Within DFT-HSE06, Bi<sub>6</sub>NbO<sub>12</sub> [R-3] is found to have a theoretical band gap of 0.00 eV.

rutile vanadium dioxide [P4<sub>2</sub>/mnm] (+3% shear, axes [001] and [100]) was studied in DFT-HSE06 (remark: doubtful: the cells may be in different spin or electronic states, so their differences needn't come from the stated change), where its theoretical band gap equals 1.51 eV. As measured, unstrained VO2 (monoclinic M) has a band gap of 0.7 eV (approximate, insulating low-temperature phase).

barium chromate [I4<sub>1</sub>/a] (under 5 GPa pressure) was studied in DFT-HSE06, where its theoretical band gap equals 4.12 eV. When BaCrO4 (Pnma) at ambient pressure is measured, the band gap is 2.63 eV.

MoNiO<sub>3</sub> [R-3] was studied in PBEsol+DMFT, where its theoretical band gap equals 0.00 eV.

Within WC, Pd<sub>2</sub>La<sub>2</sub>O<sub>7</sub> [Fd-3m] is found to have a theoretical band gap of 0.50 eV.

SnCd<sub>3</sub>Pb<sub>2</sub>Te<sub>6</sub> [P3m1] was studied in DFT-HSE06, where its theoretical band gap equals 0.00 eV.

Within HSE06+D3(BJ), C20H14P2O2 [P-1] is found to have a theoretical band gap of 1.95 eV.

Within vdW-DF-C09, magnesium silicide [Pnma] (ε_[001] = -0.8%, uniaxial) is found to have a theoretical band gap of 0.00 eV. Experimentally, unstrained Mg2Si (antifluorite, Fm-3m) has a band gap of 0.77 eV (0 K).

NiAs-type BaO [P63/mmc] (at 8 GPa) was studied in DD-PBE0, where its theoretical band gap equals 4.16 eV. In experiments on BaO (rocksalt, Fm-3m) at ambient pressure, the band gap is 4.0 eV.

Ag3TaSSe3 [R3m] (+2% biaxial strain in the (11-20) plane, other dimensions held) was studied in DFT-r2SCAN, where its theoretical band gap equals 1.82 eV.

Within DFT-HSE06, Ga<sub>3</sub>Se<sub>3</sub>S [R-3m] is found to have a theoretical band gap of 0.00 eV.

Ga<sub>2</sub>CuPSe<sub>2</sub> [I-4m2] (fixed CuGa<sub>2</sub>AsSe<sub>2</sub> cell) was studied in DFT-HSE06, where its theoretical band gap equals 1.13 eV.

Within DFT-HSE06, Sn<sub>4</sub>Zr<sub>4</sub>TiHf [P4/m] is found to have a theoretical band gap of 0.00 eV.

calcium molybdate [I4<sub>1</sub>/a] (under 16 GPa pressure) was studied in DFT-HSE06, where its theoretical band gap equals 4.98 eV. Experimentally, CaMoO4 (tetragonal scheelite, I41/a) at ambient pressure has a band gap of 4.5 eV (single crystal, optical absorption).

Zn3Hg2STe4 [R3m] (on the lattice of Cd3Hg2STe4) was studied in HISS, where its theoretical band gap equals 0.67 eV.

C10H6Se2 [P-1] (at 0.5 GPa) was studied in HSE06+D3, where its theoretical band gap equals 3.00 eV.